DFT results

Within DFT (PBEsol), Cs2CeCl6 in Fm-3m is found to have a bulk modulus of 10 GPa.
hexagonal Mo4GaPbC2 in P-6m2, hexagonal was studied in PET-MAD-S 1.6 (machine-learned potential), where its bulk modulus equals 183 GPa.
La2Ni4GaSi3 in P-4m2 was studied in MACE-MPA-0 (machine-learned potential), where its bulk modulus equals 100 GPa.
monoclinic Sr2CaIrS6 in P2_1/c, monoclinic was studied in DFT (PBEsol), where its bulk modulus equals 56 GPa.
trigonal Pb3F4Br2 in P-3m1, trigonal was studied in DFT (r2SCAN), where its bulk modulus equals 23 GPa.
MnFe2PdNi2 in P4mm was studied in DFT (r2SCAN), where its bulk modulus equals 170 GPa.
Within DFT (r2SCAN), ZrNbGaC in P-6m2 is found to have a bulk modulus of 163 GPa.
tetragonal Co4PtPd2Ni3 in P4mm, tetragonal was studied in DFT (r2SCAN), where its bulk modulus equals 210 GPa.
Within MACE-MPA-0 (machine-learned potential), tetragonal FeIr4AgGa2 in P4/mmm, tetragonal (remark: doubtful: it relaxed to a cell whose proportions differ from the given one's by over 8%) is found to have a bulk modulus of 225 GPa.
Within SevenNet-0 (machine-learned potential), cubic Co7Cu in Fm-3m, cubic is found to have a bulk modulus of 150 GPa.
AlPTe2Se2 in P1 was studied in DFT (PBEsol), where its bulk modulus equals 21 GPa.
Within DFT (PBEsol), YAu3O6 in C2/m is found to have a bulk modulus of 106 GPa.
cubic Sc6Ga2N in Fm-3m, cubic was studied in DFT (r2SCAN), where its bulk modulus equals 85 GPa.
Within DFT (PBEsol), ScB3N4 in P-43m is found to have a bulk modulus of 272 GPa.
Ba4Pd4Li3AuZn4 in R3m was studied in DFT (r2SCAN), where its bulk modulus equals 43 GPa.
Within MACE-MPA-0 (machine-learned potential), tetragonal La3Zn2N3P2 in I4/mmm, tetragonal is found to have a bulk modulus of 91 GPa.
Within rev-vdW-DF2, rhombohedral Sr2SBr2 in R-3m, rhombohedral is found to have a bulk modulus of 20 GPa.
tetragonal Lu4SbSe3 in I4/mmm, tetragonal was studied in hybrid DFT (HSE06), where its bulk modulus equals 83 GPa.
trigonal IrTeBr in P3m1, trigonal was studied in vdW-DF, where its bulk modulus equals 28 GPa.
Within MACE-MPA-0 (machine-learned potential), tetragonal Ga3Al2P2Sb3 in I-4m2, tetragonal (using the Ga3Al2As2Sb3 cell parameters) is found to have a bulk modulus of 47 GPa.
Within MACE-MPA-0 (machine-learned potential), CaPbTeO6 in P312 (on the lattice of SrPbTeO6) is found to have a bulk modulus of 59 GPa.
Within MACE-MPA-0 (machine-learned potential), orthorhombic BaMg5Cd2 in Immm, orthorhombic is found to have a bulk modulus of 29 GPa.
Within hybrid DFT (HSE06), trigonal RuCoPt2Al6 in P3m1, trigonal is found to have a bulk modulus of 163 GPa.
Within EAM (force field), tetragonal CoAu7 in I4/mmm, tetragonal (remark: doubtful) is found to have a bulk modulus of 175 GPa.
V2Pd3Pt3 in Pmmm was studied in SevenNet-0 (machine-learned potential), where its bulk modulus equals 206 GPa.
hexagonal Y2InC in P6_3/mmc, hexagonal was studied in DFT (PBEsol), where its bulk modulus equals 72 GPa.
Within PET-OMat-S (machine-learned potential), rhombohedral Au2AlInO4 in R-3m, rhombohedral is found to have a bulk modulus of 136 GPa.
Within PET-OMat-S (machine-learned potential), monoclinic SrN6 in P2_1/m, monoclinic is found to have a bulk modulus of 37 GPa. Measurements on SrN6 (Fddd) find a bulk modulus of 49.1 GPa.
cubic Cr6WSi in Pm-3, cubic was studied in DFT (PBEsol), where its bulk modulus equals 265 GPa.
triclinic C16H11IO in P1, triclinic was studied in rVV10, where its bulk modulus equals 13 GPa.
monoclinic Ir4Zn3In3 in P2/m, monoclinic was studied in DFT (r2SCAN), where its bulk modulus equals 154 GPa.
Al4GaP3As2 in Cm was studied in GFN1-xTB (tight binding), where its bulk modulus equals 67 GPa.